First-principles data

HSE06 with spin-orbit coupling where it matters, over all directions gives HgGa₂Si₆Se₂ (space group No. 164) an electron band mass of 0.92 m₀.
r2SCAN gives the (01-11) Sc₄Zr₂Tc₃Al₃ surface (space group No. 164) a surface energy of 1.9 J/m2.
r2SCAN+rVV10 predicts that In₃SnO₆ (space group No. 2) has a ρ_calc of 6.98 g/cm^3, a decomposition energy (negative if stable) of 81 meV per atom and an atomization energy per atom of 4.64 eV/atom.
HSE06 predicts that CaLaO₂(O₂) (space group No. 8) has a calculated band gap of 1.7 eV.
HSEsol gives Ga₄SiSe₄ (space group No. 82) an atomic volume of 24 Å^3/atom.
HSE06 predicts that GeOF₂ (space group No. 33) has an atomic volume of 17 Å^3/atom.
r2SCAN predicts that LiErMgWN₄ (space group No. 7) has an atomic volume of 13 Å^3/atom.
r2SCAN with the coupling to phonons gives Mo₄TcGeB₂ (space group No. 140) a linear specific heat coefficient at the r2SCAN level of 29.82 mJ/(mol K²).
r2SCAN+rVV10 predicts that the (010) surface of ScInTe3 (space group Cmc21) has a surface energy of 0.1 J/m2.
r2SCAN gives the (321) surface of Zn4B6O13 (space group I-43m) (remark: may be polar) a surface energy of 1.5 J/m2.
Experimentally, LuVO4 (I41/amd) has a bulk modulus of 147 GPa (powder, high-pressure X-ray diffraction in methanol-ethanol). r2SCAN predicts that scheelite-type LuVO₄ (space group No. 88) has a bulk elastic modulus of 166 GPa.
Experiment gives SnS (Pnma) a volume of 24.54 Å³/atom (diffraction). optB86b-vdW gives SnS (space group P4/nmm) an atomic volume of 25 Å^3/atom.
rev-vdW-DF2 predicts that AsS2 (space group P-3m1) has a magnetic moment per atom of 0.0 μ_B/atom.
r2SCANh gives YTiTaO₆ (space group No. 143) a calculated band gap of 4.8 eV.
Boltzmann equation in r2SCAN, with Zr's mass set to 178.5 gives Li3Zr4Ni4In3Sn (space group R3m) (temperature: 300, mass of: Zr, mass: 178.5) a r2SCAN Boltzmann-transport lattice thermal conductivity κ_lat at room temperature, averaged over x, y and z, with the mass of one element artificially changed of 7.60 W/(m·K), a lattice thermal conductivity along the most conductive direction at room temperature (BTE, r2SCAN, atomic mass of one element changed) of 7.90 W/(m·K), a lattice thermal conductivity along the least conductive direction at room temperature (BTE, r2SCAN, one element's atomic mass modified) of 7.44 W/(m·K), a lattice thermal conductivity anisotropy κ_max/κ_min at room temperature with one element's mass changed (BTE, r2SCAN) of 1.06, an isotopically pure average lattice thermal conductivity at room temperature (r2SCAN, BTE, one element's mass changed) of 7.90 W/(m·K) and a mean fractional linewidth ⟨Γ/ω⟩ at room temperature from the phonon BTE (r2SCAN, one element assigned a different mass) of 0.59 %.
Boltzmann equation in PBEsol gives AcTaO₄ (space group No. 14) (temperature: 600) a phonon ⟨Γ/ω⟩ at 600 K (PBEsol, BTE) of 9.00 %.